When K2VCl5Br (I4mm, no. 107) is calculated with PBEsol, the mean atomic volume is 25.4 Å³/atom.
As measured, Mn3Si2Te6 (P-31c) at ambient pressure has an ordered moment of 4.2 μB (single crystal, for Mn, 4 K, single-crystal neutron diffraction). We ran r2SCAN on Mn3Si2Te6 (manganese silicon telluride) (P-31c, no. 163) (under 6 GPa) (remark: not the ground state) and found that its DOS within ~0.4 eV of E_F is 0.402 states/eV per atom, its spin polarisation of the electronic states near the Fermi level is 6.88 % and its maximum site-projected spin moment is 3.766 μ_B.
When InSc4N5 (I4/m, no. 87) is calculated with LDA (remark: doubtful: it includes the strain energy of another functional's geometry), the ΔH_f is -1.84 eV/atom.
When Cd2Mg3S3Se2 (Imm2) (+0.8% biaxial strain in the (010) plane) is calculated with PBEsol, the mean atomic volume is 24.9 Å³/atom.
We ran EAM (force field) on NiCu6 (R-3, no. 148) and found that its bulk modulus B_0 is 136 GPa.
When GaGe (F-43m, no. 216) is calculated with r2SCAN, the D_calc is 5.083 g/cm³, the mean nearest-neighbour distance is 2.472 Å, the lattice parameter a is 5.708 Å and the mean bond length between the Ga site and its 4 nearest neighbours is 2.472 Å.
When NbRuIrCu (Pmmm, no. 47) ((001) plane strained biaxially by -1.2%) is calculated with optB88-vdW, the mean atomic volume is 14.4 Å³/atom.
Measurements on Cu2SiS3 (low-temperature form, Cc) find a = 5.29, c = 10.156 Å (298 K, on the paper's own axes). Measurements on Cu2SiS3 (low-temperature, Cc) at ambient pressure find a density of 3.63 g/cm³. When monoclinic Cu2SiS3 (Cc, no. 9) (under 5 GPa) is calculated with HSE06, the lattice parameter a is 6.229 Å, the lattice parameter b is 11.03 Å, the unit cell dimension c is 6.187 Å, the D_calc is 4.126 g/cm³, the mean nearest-neighbour distance is 2.150 Å and the minimum first-shell coordination distance d_min of S is 2.070 Å.
When Au4Ni (I4/mmm) is calculated with MACE-MPA-0 (machine-learned potential), the C44 is 37.47 GPa, the Poisson's ratio (Voigt–Reuss–Hill average) is 0.412, the polycrystalline P-wave velocity is 3.213 km/s, the polycrystalline shear wave velocity is 1.245 km/s and the θ_D from elastic constants is 164.7 K.
When MnCuS2 (R-3m) (on the lattice of MnPdS2) is calculated with MVS, the net magnetic moment μ is 0.79 μB per atom.
When CaGe4O9 (C2, no. 5) (under biaxial strain of +1% in the (010) plane, other dimensions fixed) is calculated with rigid-ion Morse (force field), the energy relative to the unstrained structure is 2.367 meV atom⁻¹ and the mean in-plane stress σ_∥ (positive = tensile) is 2.896 GPa.
We ran r2SCAN on YGaI2Cl2 (P-1, no. 2) ((001) plane strained biaxially by -1%) and found that its harmonic average of the effective mass of holes over crystal directions is 0.756 m0.
When YLuH2O2S2 (Pm, no. 6) (under biaxial strain of +2.4% in the (001) plane, other dimensions fixed) is calculated with HSE06+BSE (remark: doubtful), the ground-state direct-exciton binding energy is 0.553 eV.
When Ba2Ag2S2Se (C2/m, no. 12) is calculated with MACE-MPA-0+D3(BJ) (machine-learned potential), the minimum optical phonon frequency ω_min at the Γ point (imaginary modes negative) is 49.58 cm^-1.
We ran MACE-MPA-0 (machine-learned potential) on GdZn2SiGe (I4mm, no. 107) and found that its energy relative to the P4/mmm ordering is 2.439 meV atom⁻¹.
When GdScP2 (R-3m, no. 166) is calculated with HSE06, the theoretical electronic band gap is 0.00 eV.